rhombohedral MgGaInO4 (space group R3m) was studied in PET-MAD-S 1.6 (machine-learned potential), where its average volume per atom equals 11.6 Å³ per atom. Zn4S3O (space group P3m1) (+2% biaxial strain in the (0001) plane, other dimensions held) was studied in GGA-PBEsol, where its strain energy equals 6.680 meV/atom and its average in-plane normal stress (+ tensile, − compressive) equals 3.672 GPa. rhombohedral ordered Mg0.5Zn0.5O (space group R3m) was studied in PBE0@PBE, where its calculated band gap E_g equals 4.07 eV. Experiment gives Mg0.5Zn0.5O (alloy) a band gap of 4.5 eV (film, metastable solid solution). Within PET-OMat-S (machine-learned potential), rhombohedral KSbN2O8 (space group R-3) is found to have an average volume per atom of 12.3 Å³ per atom. Within HSE, hexagonal ordered Si0.5Sn0.5 (space group P6_3mc) ((0001) plane strained biaxially by -0.5%) is found to have a calculated band gap E_g of 0.79 eV. Within vdW-DF2, trigonal LuScBi2O6 (space group P3m1) is found to have an average volume per atom of 15.1 Å³ per atom. tetragonal RuTiSr2O6 (space group P4/mbm) ((001) plane strained biaxially by -1%) was studied in GGA-PBE, where its average DOS within approximately ±0.4 eV of the Fermi level equals 0.295 states/eV per atom, its spin polarization P close to the Fermi level equals -7.73 %, its largest local spin magnetic moment μ_spin equals 0.890 μ_B, its strain energy equals 2.820 meV/atom and its average in-plane normal stress (+ tensile, − compressive) equals -2.741 GPa. Within GGA-PBE, tetragonal Bi3Au (space group P4/mmm) (remark: doubtful) is found to have an average DOS within approximately ±0.2 eV of the Fermi level of 0.436 states/eV per atom, an average Fermi velocity of 10.77 10⁵ m/s and a ΔE (vs. Fm-3m phase) of 12.34 meV/atom. trigonal AlGa2P2As (space group P3m1) was studied in LDA, where its average volume per atom equals 20.8 Å³ per atom. Within GGA-PBE, Mn2ZnTe3 (space group P-3m1) is found to have an average DOS within approximately ±0.2 eV of the Fermi level of 0.447 states/eV per atom, a spin polarization P close to the Fermi level of 11.04 % and a largest local spin magnetic moment μ_spin of 4.173 μ_B. Within GGA-PBE, Mg2CdZnTe4 (space group P1) is found to have a direction-averaged hole mass m_h (harmonic mean) of 0.321 m₀ and an energy relative to the Pm ordering with 46% unlike pairs of 0.295 meV/atom. Within GGA-PBEsol, tetragonal Sc2AsPO8 (space group I-4m2) ((001) plane strained biaxially by -1.5%) (remark: doubtful) is found to have an average electron effective mass of 0.90 m₀. Within PET-OMat-S (machine-learned potential), LiCuMn2O4 (space group P-1) is found to have an average volume per atom of 12.1 Å³ per atom. Within SevenNet-0 (machine-learned potential), orthorhombic Li3InO2 (space group Cmce) (remark: doubtful: it relaxed to a cell whose proportions differ from the given one's by over 8%) is found to have a lowest zone-centre optic mode frequency (negative when imaginary) of -137.3 cm⁻¹. Within PBE+D3(BJ), Nb3MoS7Se (space group P3m1) (+1% biaxial strain in the (0001) plane) is found to have an average volume per atom of 18.9 Å³ per atom. Within MACE-MPA-0+D3(BJ) (machine-learned potential), Bi3SbSe6 (space group R-3m) is found to have an incompressibility of 37 GPa. CoCuAl2 (space group P4/mmm) was studied in PW91, where its net magnetization equals 0.11 μB per atom. Within RPBE, monoclinic ordered In0.5Al1.5O3 (space group Cm) (remark: doubtful: it includes the strain energy of another functional's geometry) is found to have an E_form of -2.35 eV atom⁻¹. orthorhombic PVO4 (space group Cmcm) (FM spin arrangement) was studied in GGA-PBEsol, where its E_form equals -2.31 eV atom⁻¹. trigonal MnCdS2 (space group P3m1) (fixed CdMnSe2 cell) was studied in SevenNet-0 (machine-learned potential), where its lowest zone-centre optic mode frequency (negative when imaginary) equals 67.06 cm⁻¹. rhombohedral ZrZnI6 (space group R3) (+4.5% [11-20]/[1-100] shear strain) was studied in PBE+D3(BJ), where its direction-averaged hole mass m_h (harmonic mean) equals 0.625 m₀, its strain energy equals 1.970 meV/atom and its shearing stress (τ) equals 0.383 GPa. Within GGA-PBEsol, rhombohedral In6TeO12 (space group R-3) is found to have a calculated density of 7.117 g/cm3, an average nearest-neighbor distance of 2.037 Å, a unit-cell edge length a of 9.492 Å and a lattice constant c of 9.048 Å. Experimentally, In6TeO12 (R-3) has a = 9.441, c = 8.994 Å (powder, cell quoted from ICSD 245526). Within r²SCAN, orthorhombic CdSiAs2 (space group Aem2) is found to have an E_form of -0.15 eV atom⁻¹. When CdSiAs2 (I-42d) is measured, the formation enthalpy is -74.5 kJ/mol. trigonal Zn2CaAs2 (space group P-3m1) was studied in GGA-PBE, where its average volume per atom equals 21.4 Å³ per atom. Measurements on it find a volume of 21.03 Å³/atom (diffraction).